At the r2SCAN level, WAl (P4/nmm, tetragonal) shows an elastic stiffness coefficient c13 of 137.7 GPa, an elastic stiffness coefficient c33 of 317.2 GPa, an elastic stiffness coefficient c44 of 150.2 GPa, a Poisson's ratio ν_H in the Hill approximation of 0.248, a longitudinal sound velocity v_l (polycrystalline) of 5.620 km s⁻¹ and a polycrystalline shear wave velocity of 3.251 km s⁻¹.

At the PBEsol level, Nb3Au (P4/mmm) shows a volume per atom of 17.3 Å³ per atom. Measurements on Nb3Au (Pm-3n) find a volume of 17.66 Å³/atom (diffraction).

According to r2SCAN, TiCd2 (P4/nmm) (on the lattice of TiAg2) has a mean NN distance of 2.855 Å and a ⟨d⟩ from the Cd site to its 12 NNs of 2.914 Å.

At the r2SCAN level, Be2ZnSe3 (Cc) shows an E_f of -0.90 eV atom⁻¹.

According to r2SCAN+rVV10, Ta3NbSe8 (R-3m) has a density of states within about 0.4 eV of the Fermi energy of 0.487 states/eV per atom.

According to PET-OMat-S (machine-learned potential), Sc4Rh4TeS3 (P-43m, cubic) has a bulk modulus K of 117 GPa.

At the r2SCAN level, Fr5CuO2Te (P4/mmm, tetragonal) ((110) in-plane biaxial strain of -3%) shows a lowest Γ-point phonon frequency excluding acoustic modes (imaginary reported as negative) of 25.56 1/cm.

According to PBEsol, Cs2TlInI4 (P2/m, monoclinic) has a volume per atom of 47.5 Å³ per atom.